Computed values

According to optB88-vdW, a substitutional F impurity at the O site (F(O)) (site 1 of 3) in CaSeO4 (space group Cmce, No. 64) (1 in every 16 substituted) has a theoretical widest gap near the Fermi level of 3.063 eV and a theoretical gap between filled and empty levels of 0.580 eV.
At the HSE06 hybrid DFT level, a neutral Cs vacancy (16-fold site) in Cs4Cu2SbBi (space group Amm2) (32-atom cell) shows a theoretical widest gap near the Fermi level of 1.351 eV, a theoretical gap between filled and empty levels of 0.000 eV, a net spin moment of the cell of 1 μB and a largest spin moment on one atom of 0.096 μB.
According to HSE06 hybrid DFT, the (11-20) facet of BaIrNiCu (space group R3m, No. 160) (d_slab = 4.2 Å) (remark: doubtful: it includes the strain energy of another functional's geometry) has a surface energy of 1.08 J/m².
At the r2SCAN meta-GGA level, a neutral Ga vacancy (V(Ga)) (site 1 of 3) in Ga3Al3P4As2 (space group P3m1, No. 156) (supercell size: 48 atoms, reference: pure elements) shows a formation energy of 4.62 eV.
According to r2SCAN meta-GGA, a neutral Mg vacancy (V(Mg)) (site 2 of 4) in Mg6ZnGa (space group Amm2, No. 38) (simulation box of 32 atoms) has a density of states within about 0.4 eV of the Fermi level of 0.327 states/eV per atom.
According to r2SCAN+rVV10, Ta2VO6 (space group C2/m, No. 12) has a volume of 12.3 Å³ per atom. When Ta2VO6 (P42/mnm) is measured, the volume is 11.05 Å³/atom (diffraction).
At the r2SCAN+SOC level, a neutral As-on-Te antisite in La2AsTe (space group P4/mmm) (32-atom cell, from the pure elements) (remark: doubtful: it includes the strain energy of another functional's geometry) shows a formation energy of -0.42 eV.
At the HSE06 hybrid DFT level, a substitutional S impurity at the As site (S(As)) (site 6 of 6) in AlBAs2 (space group P1, No. 1) (1 in every 24 substituted) (remark: doubtful) shows a theoretical widest gap near the Fermi level of 0.688 eV.
At the r2SCAN meta-GGA level, a substitutional Cd impurity at the Ag site (Cd(Ag)) in PtAg2Cu3 (space group Pmmm, No. 47) (1 in every 12 substituted) shows a lattice constant a of 2.770 Å, a lattice constant b of 3.711 Å, a lattice constant c of 8.288 Å, a mean distance from the doped site to its 12 nearest neighbours of 2.773 Å and a change in volume per atom of 0.404 %.
According to r2SCAN meta-GGA, the (110) facet of Nb5Pd4Au (space group P4/mmm, No. 123) (d_slab = 5.9 Å) has a density of states within about 0.2 eV of the Fermi level of 0.769 states/eV per atom.
At the GGA-PBEsol level, a neutral Y vacancy in YCoAl5 (space group P4/mmm) (28-atom cell, from the pure elements) shows a formation energy of 3.02 eV.
At the HSEsol level, the (110) facet of ZrTi2Nb2N5 (space group I4mm, No. 107) (d_slab = 8.7 Å) shows a density of states within about 0.2 eV of the Fermi level of 0.284 states/eV per atom.
According to PET-OMat-S (machine-learned potential), a neutral Hf vacancy (V(Hf)) (11-fold site) in Hf6BGe2 (space group P31m, No. 157) (supercell size: 27 atoms, reference: pure elements) has a formation energy of 2.88 eV.
At the r2SCAN+D3(BJ)-ATM level, Bi substituting for Ge in YAlGeO5 (space group Pbam) (1 in 4) shows a substitution energy of 4.58 eV.
According to HSE12s, a thin film exposing the (010) face of SrNiF4 (roughly 7 angstroms thick, using the ordered phase's crystallographic axes) (remark: not the ground state) has a theoretical band gap of 7.30 eV.
At the GGA-PBEsol level, Pt2CuAl (space group I4/mmm, No. 139) shows a density of states within about 0.2 eV of the Fermi level of 0.246 states/eV per atom, a mean Fermi velocity of 9.449 10⁵ m/s, a shear modulus (Hill average) of 81.90 GPa, a Young's modulus (Hill average) of 218.7 GPa, an elastic constant C11 of 310.7 GPa and an elastic constant C12 of 170.9 GPa.
At the HSE06 hybrid DFT level, the (010) facet of Rh2AgZn3 (space group Cmmm, No. 65) (d_slab = 12.7 Å) (remark: doubtful: it includes the strain energy of another functional's geometry) shows a surface energy of 1.69 J/m².
At the r2SCAN meta-GGA level, the (001) facet of MgTaGe (space group P4/nmm, No. 129) (d_slab = 14.0 Å) shows a density of states within about 0.2 eV of the Fermi level of 0.540 states/eV per atom.
At the PET-OMAD-S (machine-learned potential) level, CaPd12 (space group P6/mmm, No. 191) shows a formation energy of -0.07 eV per atom.
According to MS1, the (110) surface of Ag5Ga4 (space group I4/mmm) (14.0 Å film) (remark: doubtful) has a density of states within about 0.2 eV of the Fermi level of 0.295 states/eV per atom.
According to DFT-LDA, the (100) facet of TlSe-type TlS (d_slab = 11.5 Å) has an ionization energy of 5.78 eV.
According to HSE06 hybrid DFT, the (100) surface of In5P2As3 (space group C2) (4.7 Å film) has an electron affinity of 4.12 eV.
According to r2SCAN meta-GGA, a substitutional Pb impurity at the Sn site (Pb(Sn)) in Cd2Sn2P3Sb (space group C2, No. 5) (1 in every 8 substituted) has a lattice constant a of 13.36 Å, a lattice constant b of 6.074 Å, a lattice constant c of 6.135 Å, a mean distance from the doped site to its 4 nearest neighbours of 2.690 Å and a change in volume per atom of 0.702 %.
According to r2SCAN meta-GGA, the (11-20) facet of La2CuSi (space group R3m, No. 160) (d_slab = 4.2 Å) has a density of states within about 0.2 eV of the Fermi level of 0.857 states/eV per atom.
According to GLLB-SC, In3GaPAs3 (space group P1, No. 1) has a theoretical widest gap near the Fermi level of 0.262 eV and a theoretical gap between filled and empty levels of 0.262 eV.
At the r2SCAN meta-GGA level, MnRh2Al3 (space group P4/mmm, No. 123) (remark: doubtful) shows a bulk modulus of 153 GPa.
According to r2SCAN+rVV10, a neutral Ca vacancy (V(Ca)) (next to 4 Ca and 12 Ni) in Ca3LaNi8 (space group R3m, No. 160) (simulation box of 36 atoms) has a density of states within about 0.4 eV of the Fermi level of 0.783 states/eV per atom.
According to DFT-LDA, a sheet of VP2S6 (space group R3) (2 layers) has a magnetic moment of 0.11 μB per atom.
At the GGA-PBEsol level, a substitutional Ag impurity at the Mo site (Ag(Mo)) in majindeite (Mg2Mo3O8) (1 in every 6 substituted) (remark: doubtful: this method may have relaxed the cell to another structure than the given one) shows a density of states within about 0.4 eV of the Fermi level of 0.241 states/eV per atom.
According to r2SCAN meta-GGA, the (100) facet of PuOF (space group P4/nmm, No. 129) (d_slab = 5.9 Å) has an ionization energy of 1.94 eV.
According to mBEEF, LiFeSi2O6 pyroxene (space group C2/c, No. 15) (remark: not the ground state) has a largest spin moment on one atom of 4.190 μB.
At the DFT-LDA level, the (100) facet of Cd2HgS2Se (space group Cmc21, No. 36) (d_slab = 6.3 Å) (remark: doubtful: it includes the strain energy of another functional's geometry) shows a surface energy of 0.48 J/m².